GGA-PBEsol predicts that MgPb (space group R-3m) (on the lattice of InPb) has an elastic constant C33 of 30.24 GPa, an elastic constant C44 of 4.03 GPa, a Poisson's ratio (Hill average) of 0.356, a longitudinal speed of sound in a polycrystal of 2.325 km/s, a transverse speed of sound in a polycrystal of 1.099 km/s and an elastic Debye temperature of 120.4 K.
Measurements on AlP (zincblende, F-43m) find a Knoop hardness of 500 kgf/mm². BLYP gives wurtzite aluminum phosphide an elastic constant C33 of 164.9 GPa, an elastic constant C44 of 40.84 GPa, a Poisson's ratio (Hill average) of 0.233, a Vickers hardness (empirical estimate) of 7.372 GPa, a longitudinal speed of sound in a polycrystal of 7.922 km/s and a transverse speed of sound in a polycrystal of 4.675 km/s.
LDA gives Hg2AsCl (space group R3m) an elastic constant C33 of 46.49 GPa and an elastic constant C44 of 1.69 GPa.
GGA-PBEsol gives ZnNaAs (space group P4/nmm) an elastic constant C33 of 66.64 GPa, an elastic constant C44 of 21.44 GPa, a Poisson's ratio (Hill average) of 0.266, a longitudinal speed of sound in a polycrystal of 4.026 km/s, a transverse speed of sound in a polycrystal of 2.275 km/s and an elastic Debye temperature of 277.5 K.
r²SCAN predicts that Ag3ClBr2 (space group P-3m1) has an elastic constant C33 of 55.04 GPa and an elastic constant C44 of 12.36 GPa.
GGA-PBEsol predicts that InAlP2 (space group P3m1) has an elastic constant C33 of 153.1 GPa, an elastic constant C44 of 30.19 GPa, a Poisson's ratio (Hill average) of 0.290, a Vickers hardness (empirical estimate) of 5.582 GPa, a longitudinal speed of sound in a polycrystal of 5.803 km/s and a transverse speed of sound in a polycrystal of 3.157 km/s.
GGA-PBEsol predicts that Zn3S2Se (space group I-4m2) has an elastic constant C33 of 99.87 GPa, an elastic constant C44 of 44.55 GPa, a Poisson's ratio (Hill average) of 0.313, a longitudinal speed of sound in a polycrystal of 5.051 km/s, a transverse speed of sound in a polycrystal of 2.637 km/s and an elastic Debye temperature of 322.6 K.
GGA-PBE predicts that TlLuTe2 (space group R-3m) (on the lattice of TlSbTe2) has an elastic constant C33 of 47.73 GPa, an elastic constant C44 of 24.35 GPa, a Poisson's ratio (Hill average) of 0.243, a longitudinal speed of sound in a polycrystal of 2.709 km/s, a transverse speed of sound in a polycrystal of 1.578 km/s and an elastic Debye temperature of 159.6 K.
Experiment gives ZnS (P63mc) a C33 of 140 GPa (single crystal, ultrasonic), a C44 of 28.6 GPa and a Poisson's ratio of 0.31 (single crystal). Experiment gives ZnS (phase not stated) a longitudinal speed of sound of 5.51 km/s and a Debye temperature of 315 K. Experiment gives ZnS (sphalerite, F-43m) a transverse speed of sound of 2.56 km/s (mean value for mineral). r²SCAN predicts that wurtzite zinc sulphide (space group P6_3mc) has an elastic constant C33 of 155.6 GPa, an elastic constant C44 of 30.21 GPa, a Poisson's ratio (Hill average) of 0.303, a longitudinal speed of sound in a polycrystal of 5.538 km/s, a transverse speed of sound in a polycrystal of 2.941 km/s and an elastic Debye temperature of 364.0 K.
GGA-PBEsol predicts that AlIn5N6 (space group P31m) has an elastic constant C33 of 248.6 GPa, an elastic constant C44 of 55.11 GPa, a Poisson's ratio (Hill average) of 0.313, a Vickers hardness (empirical estimate) of 9.392 GPa, a longitudinal speed of sound in a polycrystal of 5.912 km/s and a transverse speed of sound in a polycrystal of 3.084 km/s.
GGA-PBEsol predicts that GaScO3 (space group R3c) has an elastic constant C33 of 253.6 GPa and an elastic constant C44 of 74.45 GPa.
optB88-vdW predicts that LiCuIBr (space group P3m1) has an elastic constant C33 of 36.40 GPa and an elastic constant C44 of 6.27 GPa.
r2SCAN+rVV10 gives In3PAs2 (space group P3m1) an elastic constant C33 of 118.5 GPa, an elastic constant C44 of 26.50 GPa, a Poisson's ratio (Hill average) of 0.294, a Vickers hardness (empirical estimate) of 4.581 GPa, a longitudinal speed of sound in a polycrystal of 4.415 km/s and a transverse speed of sound in a polycrystal of 2.383 km/s.
GGA-PBE predicts that AlInN2 (space group P3m1) has an elastic constant C33 of 297.0 GPa, an elastic constant C44 of 59.79 GPa, a Poisson's ratio (Hill average) of 0.293, a Vickers hardness (empirical estimate) of 10.87 GPa, a longitudinal speed of sound in a polycrystal of 6.806 km/s and a transverse speed of sound in a polycrystal of 3.680 km/s.
In experiments on MgO (Fm-3m), the transverse speed of sound is 5.963 km/s (polycrystal, 308 K, ultrasonic interferometry) and the Debye temperature is 946 K (calorimetric, low-temperature limit). In experiments on MgO (cubic, Fm-3m), the Poisson's ratio is 0.18. In experiments on MgO (rock salt, Fm-3m), the longitudinal speed of sound is 9.699 km/s (298 K, Hill average from single-crystal constants, ultrasonic pulse). GGA-PBE gives magnesium oxide (MgO) (space group P6_3mc) an elastic constant C33 of 201.4 GPa, an elastic constant C44 of 44.58 GPa, a Poisson's ratio (Hill average) of 0.315, a longitudinal speed of sound in a polycrystal of 8.093 km/s, a transverse speed of sound in a polycrystal of 4.209 km/s and an elastic Debye temperature of 608.2 K.
LDA gives In3P2As (space group P3m1) an elastic constant C33 of 124.7 GPa and an elastic constant C44 of 27.83 GPa.
GGA-PBE gives Li3AuI4 (space group I4/mmm) an elastic constant C33 of 32.91 GPa, an elastic constant C44 of 10.96 GPa, a Poisson's ratio (Hill average) of 0.298, a longitudinal speed of sound in a polycrystal of 2.756 km/s, a transverse speed of sound in a polycrystal of 1.478 km/s and an elastic Debye temperature of 161.1 K.
GGA-PBE gives AlLuN2 (space group P4/mmm) an elastic constant C33 of 373.4 GPa and an elastic constant C44 of 171.2 GPa.
In experiments on NbO2 (low-temperature phase (distorted rutile), I41/a), the Debye temperature is 596 K (from elastic constants). In experiments on NbO2 (tetragonal, I41/a), the Poisson's ratio is 0.319 (296 K, Hill average from single-crystal constants, ultrasonic pulse), the longitudinal speed of sound is 7.877 km/s (298 K, Hill average from single-crystal constants, ultrasonic pulse) and the transverse speed of sound is 4.069 km/s (298 K, Hill average from single-crystal constants, ultrasonic pulse). GGA-PBE predicts that rutile niobium dioxide has an elastic constant C33 of 334.2 GPa, an elastic constant C44 of 93.67 GPa, a Poisson's ratio (Hill average) of 0.316, a longitudinal speed of sound in a polycrystal of 7.972 km/s, a transverse speed of sound in a polycrystal of 4.136 km/s and an elastic Debye temperature of 601.8 K.
Measurements on Al0.5Ga0.5Sb (alloy, F-43m) find a Knoop hardness of 335 kgf/mm², or 3.29 GPa (polycrystal). GGA-PBE predicts that GaAlSb2 (space group P3m1) has an elastic constant C33 of 100.4 GPa, an elastic constant C44 of 22.48 GPa, a Poisson's ratio (Hill average) of 0.245, a Vickers hardness (empirical estimate) of 4.236 GPa, a longitudinal speed of sound in a polycrystal of 4.231 km/s and a transverse speed of sound in a polycrystal of 2.457 km/s.
GGA-PBE predicts that AlGaP2 (space group P-4m2) has an elastic constant C33 of 124.6 GPa, an elastic constant C44 of 62.21 GPa, a Poisson's ratio (Hill average) of 0.244, a Vickers hardness (empirical estimate) of 7.401 GPa, a longitudinal speed of sound in a polycrystal of 6.776 km/s and a transverse speed of sound in a polycrystal of 3.941 km/s.
PBE+D3(BJ) gives ZrSSe (space group P3m1) an elastic constant C33 of 47.29 GPa and an elastic constant C44 of 13.42 GPa.
LDA gives PbBrI (space group P3m1) an elastic constant C33 of 24.94 GPa and an elastic constant C44 of 10.67 GPa.
GGA-PBEsol gives InScN2 (space group P3m1) (on the lattice of InGaN2) an elastic constant C33 of 260.5 GPa and an elastic constant C44 of 25.88 GPa.